DFT results

HfZr3O8 [Cmmm], at 2 GPa by HSE06@PBE -> theoretical E_g^dir 5.468 eV
AsTaF8 [Cmmm], under 0.5 GPa by optB88-vdW -> theoretical E_g^dir 2.871 eV
Zn2MgO3 [Cmc21], uniaxially strained by -2% along [010] by GGA-PBEsol -> theoretical E_g^dir 1.447 eV [measured: Zn2MgO3 (alloy, P63mc): band gap = 3.99 eV (film, optical transmission)]
Te2MoO9 [Cmmm] by HSE06@PBE -> theoretical E_g^dir 2.828 eV
rhombohedral perovskite RbGeI3 by HSE06@PBE -> theoretical E_g^dir 1.246 eV
Sn2S3Se [P3m1] by PBE0@PBE -> theoretical E_g^dir 2.462 eV
Zr2GeSiO8 [R3m], under 6 GPa by HSE06@PBE -> theoretical E_g^dir 6.365 eV
GeSb2Te4, free-standing 2D crystal, uniaxial strain of +2% parallel to the shortest primitive vector, no Poisson relaxation by HSE06@PBE -> theoretical E_g^dir 1.142 eV
Nb2LiNaO6 [R3], biaxially strained by +1.5% in the (11-20) plane by HSE06@PBE -> theoretical E_g^dir 5.967 eV
CdAs2O6 [P-31m], biaxially strained by +1.5% in the (0001) plane by DFT-LDA -> theoretical E_g^dir 1.739 eV
HfSi2O6 [C2/c] by HSE -> theoretical E_g^dir 7.336 eV
Sr2SeSO6 [Pm] by GGA-PBE -> theoretical E_g^dir 3.803 eV
Ge2SSe [Pmm2] by GGA-PBE (remark: doubtful: the gap is so narrow that the bands may be crossed or inverted) -> theoretical E_g^dir 0.043 eV [measured: Ge2SSe (alloy, Pnma): smallest direct gap = 1.38 eV (polarised absorption and photoreflectance)]
MgO2 [R-3m], [1-100], [0001] shear strain component = +1.8% by GGA-PBE -> theoretical E_g^dir 2.333 eV [measured: MgO2 (Pa-3): optical gap = 4.41 eV (nanostructure, UV-Vis absorption)]
wurtzite InP [P63mc], under 1 GPa by GW (G₀W₀@PBE) -> theoretical E_g^dir 1.171 eV [measured: InP (P63mc): band gap = 1.42 eV (nanostructure, 300 K, photoluminescence)]
perovskite CaCsF3 by HSE03 -> theoretical E_g^dir 8.944 eV
Bi2Te2Se, free-standing 2D crystal, in the Bi2Te2S lattice by HSE06@PBE -> theoretical E_g^dir 1.827 eV
GaN [P63/mmc] by revPBE -> theoretical E_g^dir 1.858 eV [measured: GaN (hexagonal, P63mc): band gap = 3.4 eV]
K4P3Br3 [Cm] by GGA-PBEsol -> theoretical E_g^dir 1.889 eV
c-ZrO2, under 8 GPa by GGA-PBE -> theoretical E_g^dir 3.860 eV [measured: ZrO2 (monoclinic, P21/c) at ambient pressure: smallest direct gap = 5.3 eV (electron energy loss spectroscopy)]
Cs2Au2I3Cl3 [Fmm2], -3.6% uniaxial strain along [001], other dimensions held by PBE0@PBE -> theoretical E_g^dir 1.697 eV
ScGe2NbO6 [Amm2], -3% equibiaxial strain in (001), other strain components zero by HSE -> theoretical E_g^dir 4.012 eV
ZrHf3O8 [P-4m2], biaxially strained by +1.2% in the (001) plane by GW (G₀W₀@PBE) -> theoretical E_g^dir 5.846 eV
YScInN3 [P3m1], +1.2% shear strain between [11-20] and [0001] by GGA-PBE -> theoretical E_g^dir 2.066 eV